Calculated properties

GaInPAs(112̄0) surface (No. 160), 4.1 Å thick by GLLB-SC => calculated energy gap 2.80 eV
tantalum niobium nitride (TaNb₂N₃), film, in (101̄0) orientation,, thickness ≈ 7 Å, indexed as {11-20} in the underlying hexagonal cell, C substituted for the outermost N by HSEsol => calculated energy gap 0.00 eV
cobalt copper silicide (CoCuSi₄) (No. 166), (112̄0) facet, 7.8 Å thick by DFT-r2SCAN => calculated energy gap 0.00 eV
SnSi5 (Cm) by PBE0@PBE => calculated energy gap 1.52 eV
Sn2CGe (P3m1), (11-20) surface, 7.9 Å film by SCAN => calculated energy gap 0.42 eV
Pt3Al (Pm-3m) by DFT-PBEsol => calculated energy gap 0.00 eV
ZnCd3Te4 (P-43m) by DFT (LDA) => calculated energy gap 0.74 eV
magnesium zinc oxide (MgZnO₂), film, in (112̄0) orientation,, roughly 8 Å in thickness, a {110} face of the cubic parent, outermost zinc substituted with mercury by HSE06@PBE => calculated energy gap 3.27 eV
intermetallic CoFe, film, in (110) orientation,, about 8 Å thick, with gallium in place of the outermost iron by RPBE => calculated energy gap 0.00 eV
HfTi₂CN₂(010) surface (No. 44), 8.7 Å thick by optB88-vdW => calculated energy gap 0.00 eV
tetradymite (Bi₂Te₂S), two-dimensional structure, layer count 2 by r2SCAN+D3(BJ) => calculated energy gap 0.90 eV [experiment: bulk Bi2Te2S (R-3m): band gap 0.22 eV (polycrystal, from the Seebeck coefficient against temperature)]
TiSiC₂(112̄0) surface (No. 186), 6.3 Å thick by DFT-PBE => calculated energy gap 0.71 eV